Simulation summary

crystal	space group	case	functional	remark	result	lab value
ScAu4Zn3	P4/mmm	neutral Zn vacancy (site 2 of 3), 32-site supercell	HISS	-	density of states N(E) averaged over approximately EF ± 0.4 eV 0.264 states/eV per atom	-
titanium orthosilicate (TiSiO4)	P21/c	-	GGA-PBEsol	-	formation enthalpy -2.9 eV atom⁻¹	-
ordered In0.8Al0.2N	Cm	neutral Al interstitial, supercell size: 30 atoms, reference: pure elements	r2SCAN+D3(BJ)-ATM	-	formation enthalpy 3.2 eV	-
MoNi3	P63/mmc	W substituting for Mo, 1 in 6	optPBE-vdW	doubtful: it includes the strain energy of another functional's geometry	energy of substitution 0.0 eV	-
SrPdSb	P63/mmc	Ag substituting for Pd, 1 in 12	GGA-PBEsol	-	energy of substitution 0.5 eV	-
CrIr3	Pm-3m	Nb substituting for Ir, 16.7% Nb	r²SCAN	-	density of states N(E) averaged over approximately EF ± 0.4 eV 0.785 states/eV per atom; DOS spin polarization near EF 3.93 %; M_tot per cell 3.982 μ_B; largest on-site spin moment 2.596 μ_B	-
Cd5ZnSe6(10-10)	P31m	6.4 Å thick film	LDA	doubtful: it includes the strain energy of another functional's geometry	surface energy γ 0.5 J/m²	-
chalcopyrite-type zinc silicon phosphide	-	Ge on the Si site, site fraction 1/8	PET-MAD-S 1.6 (machine-learned potential)	-	energy of substitution 0.5 eV	-
UCu4Al8	I4/mmm	neutral B interstitial defect, supercell size: 26 atoms, reference: pure elements	GGA-PBEsol	-	formation enthalpy 1.0 eV	-
BaRh2Si9	P-1	neutral H interstitial defect, supercell size: 48 atoms, reference: pure elements	GGA-PBEsol	-	formation enthalpy 0.4 eV	-
Mg2Ge3O8	C2/m	-	HSE06	-	electron effective mass 0.34 mₑ	-
Ti5In2Bi	I4/mmm	-	HISS	-	calculated Eg 0.0 eV	-
Pd5Au2Cu	I4/mmm	-	HISS	-	density of states N(E) averaged over approximately EF ± 0.4 eV 0.472 states/eV per atom	-
Mo2Al(10-11)	P-3m1	8.8 Å thick film	EAM (force field)	-	surface energy γ 2.2 J/m²	-
Zr2MoGe6(001)	C222	20.6 Å thick film	HSE06	-	work function 3.5 eV	-
Pt4CuGa	C2/m	-	HSE06	doubtful: it includes the strain energy of another functional's geometry	formation enthalpy -0.4 eV atom⁻¹	-
Cu2MnGaSe4	I-42m	neutral Cu vacancy, 32-atom cell	r²SCAN	-	density of states N(E) averaged over approximately EF ± 0.4 eV 0.384 states/eV per atom; DOS spin polarization near EF 69.25 %; M_tot per cell 15 μ_B; largest on-site spin moment 4.070 μ_B	-
Co3Ni8	C2/m	-	GAM	-	density of states N(E) averaged over approximately EF ± 0.4 eV 1.294 states/eV per atom; DOS spin polarization near EF -78.03 %; largest on-site spin moment 1.911 μ_B	-
MgTl2SiSe4	I-42m	As on the Se site, site fraction 1/16	r²SCAN	-	energy of substitution 2.2 eV	-
Pd8AuSn6	R-3	(11-20) surface, 7.8 Å film	r²SCAN	-	calculated Eg 0.0 eV	-
Pd2Al(100)	I4/mmm	13.2 Å thick film	r2SCAN-L	-	work function 4.3 eV	-
Cs3CdH5	I4/mcm	neutral H vacancy (6-fold site), 36-atom cell	LDA	-	M_tot per cell 1 μ_B; largest on-site spin moment 0.193 μ_B	-
ScZr3O	R-3m	Hf substituting for Zr, 1 in 21	PET-MAD-S 1.6 (machine-learned potential)	-	energy of substitution 0.2 eV	-
Heusler TaCo2Al	-	-	LDA	-	density of states N(E) averaged over approximately EF ± 0.4 eV 0.767 states/eV per atom; DOS spin polarization near EF -5.93 %; largest on-site spin moment 0.758 μ_B	ordered moment 0.75 μB (for Co)